{"formula": "AgCuFe2O4", "sg": "No. 187", "xc": "SevenNet-l3i5 (machine-learned potential)", "remark": "without LO-TO splitting", "top zone-centre optical mode [1/cm]": 653}
{"formula": "Pd5Pt4", "sg": "No. 12", "xc": "r2SCAN", "V/N [Å^3/atom]": 15}
{"formula": "RuAg", "sg": "Pm-3m", "xc": "HSE06", "theoretical band gap E_g [eV]": 0.0}
{"formula": "Ge2BiSbTe6", "sg": "No. 8", "xc": "rev-vdW-DF2", "density of states within about 0.2 eV of the Fermi energy [states/eV per atom]": 0.337}
{"formula": "La2FeGaC", "sg": "No. 123", "xc": "HISS", "remark": "doubtful", "V/N [Å^3/atom]": 23}
{"formula": "AuIn2", "sg": "Fm-3m", "case": "+1.5% uniaxial strain along [111]", "xc": "WC", "theoretical band gap E_g [eV]": 0.0, "expt.": "unstrained AuIn2 (Fm-3m): band gap = 0 eV (a metal, no gap)"}
{"formula": "Hf3AuN", "sg": "No. 221", "case": "biaxially strained by +1% in the (110) plane", "xc": "r2SCAN+D3(BJ)-ATM", "V/N [Å^3/atom]": 17}
{"formula": "Ga4Al2P3As3", "sg": "No. 6", "xc": "r2SCAN+D3(BJ)", "hole eff. mass (directional harmonic avg.) [m_0]": 0.216}
{"formula": "Ag4Sn2BiSb", "sg": "No. 22", "xc": "HSE06", "remark": "doubtful: it includes the strain energy of another functional's geometry", "formation energy [eV/atom]": 0.2}
{"formula": "PbPtN", "sg": "No. 131", "xc": "HSE12s", "density of states within about 0.2 eV of the Fermi energy [states/eV per atom]": 0.271}
{"formula": "HfTa4C4P", "sg": "No. 139", "xc": "PBEsol", "formation energy [eV/atom]": -0.5}
{"formula": "WSe2", "sg": "P-6m2", "xc": "HSE06+D3", "theoretical direct band gap [eV]": 2.142, "expt.": "WSe2 (2H, P63/mmc): smallest direct gap = 1.71 eV (77 K, A exciton transition energy, exciton binding not added)"}
{"formula": "BaVMnP2", "sg": "No. 119", "xc": "LDA", "density of states within about 0.2 eV of the Fermi energy [states/eV per atom]": 0.666, "electron spin polarization in an energy window around E_F [%]": -25.46, "highest spin magnetic moment among all atomic sites [μB]": 1.426}
{"formula": "GaBN2", "sg": "No. 187", "xc": "r2SCAN+rVV10", "remark": "doubtful", "hole eff. mass (directional harmonic avg.) [m_0]": 0.506}
{"formula": "Hg3SeTe2", "sg": "I-4m2", "case": "at 2 GPa", "xc": "r2SCAN", "V/N [Å^3/atom]": 32}
{"formula": "In2Si4O11", "sg": "No. 2", "xc": "r2SCAN+D3(BJ)", "formation energy [eV/atom]": -2.5}
{"formula": "C6H18AlCl3N2", "sg": "Pnma", "case": "+2% uniaxial strain along [100], other dimensions held", "xc": "SCAN+rVV10", "theoretical direct band gap [eV]": 6.452}
{"formula": "WO3", "sg": "Pm-3m", "case": "+1.5% shear strain between [110] and [001]", "xc": "HSE06", "mean NN distance [angstrom]": 1.895, "smallest first-neighbour distance of oxygen [angstrom]": 1.895, "maximum distance from O to its first-shell neighbors [angstrom]": 1.895}
{"formula": "vanadium(IV) carbide", "sg": "No. 187", "xc": "r2SCAN", "density of states within about 0.2 eV of the Fermi energy [states/eV per atom]": 0.351, "average Fermi velocity [10⁵ m/s]": 3.736, "electron spin polarization in an energy window around E_F [%]": 9.24, "G_H [GPa]": 161.1, "VRH Young's modulus [GPa]": 407.3, "elastic constant C11 [GPa]": 496.3, "expt.": "VC (Fm-3m): shear modulus = 163 GPa (polycrystal, 298 K), Young's modulus = 434 GPa (297 K)"}
{"formula": "Mo3MnSn2C2", "sg": "No. 156", "xc": "BEEF-vdW", "total magnetic moment per atom [Bohr magnetons per atom]": 0.3}
{"formula": "NaCl-type zinc monosulfide", "case": "biaxially strained by -1.6% in the (001) plane", "xc": "r2SCAN", "remark": "doubtful: the smearing may have much effect on the result", "optical reflectivity at a wavelength of 589 nm [%]": 27.18, "index of refraction at 589 nm": 3.179, "imaginary refractive index (589 nm)": 0.002, "expt.": "unstrained ZnS (phase not stated): refractive index = 2.37 (bulk value)"}
{"formula": "Sr2LuRuO6", "sg": "P4/mmm", "xc": "PBEsol", "remark": "not the ground state", "total magnetic moment per atom [Bohr magnetons per atom]": 0.2}
{"formula": "Cs2CrF4", "sg": "No. 139", "xc": "PBEsol", "remark": "not the ground state", "highest Γ-point phonon frequency of the simulation cell [1/cm]": 445.7, "highest spin magnetic moment among all atomic sites [μB]": 3.193}
{"formula": "Ni3AuSn2Sb", "sg": "Cm", "case": "+2% biaxial strain in the (001) plane", "xc": "r2SCAN", "V/N [Å^3/atom]": 18}
{"formula": "NiAs-type AuSn", "case": "biaxially strained by -2% in the (0001) plane", "xc": "LAK", "V/N [Å^3/atom]": 25, "expt.": "unstrained AuSn (P63/mmc): volume = 22.35 Å³/atom (diffraction)"}
{"formula": "Hf2TlN", "sg": "No. 160", "xc": "MACE-MPA-0 (machine-learned potential)", "formation energy [eV/atom]": -0.9}
{"formula": "α-elemental tin", "sg": "No. 227", "case": "under +3% shear between [001] and [110]", "xc": "PBEsol", "density of states within about 0.2 eV of the Fermi energy [states/eV per atom]": 0.078, "strain energy per atom [meV atom⁻¹]": 2.165, "τ_shear [GPa]": 0.719}
{"formula": "Nb3WMo3", "sg": "No. 42", "xc": "r2SCAN", "unit-cell parameter a [angstrom]": 3.204, "lattice constant b [angstrom]": 4.540, "c [angstrom]": 31.95, "ρ [g cm⁻³]": 10.72, "mean NN distance [angstrom]": 2.747, "smallest first-neighbour distance of niobium [angstrom]": 2.778}
{"formula": "MgIn2Te4", "sg": "I422", "case": "at 4 GPa", "xc": "HSE06", "theoretical band gap E_g [eV]": 0.0}
{"formula": "MgMnRu2", "sg": "No. 166", "xc": "HSEsol", "total magnetic moment per atom [Bohr magnetons per atom]": 0.3}
{"formula": "W2MoSe6", "sg": "No. 187", "case": "at 1 GPa", "xc": "rev-vdW-DF2", "effective mass of electrons [m_0]": 0.53}
{"formula": "iron monoselenide", "sg": "No. 194", "xc": "PBEsol", "remark": "not the ground state", "V/N [Å^3/atom]": 15, "expt.": "volume = 17.02 Å³/atom (diffraction)"}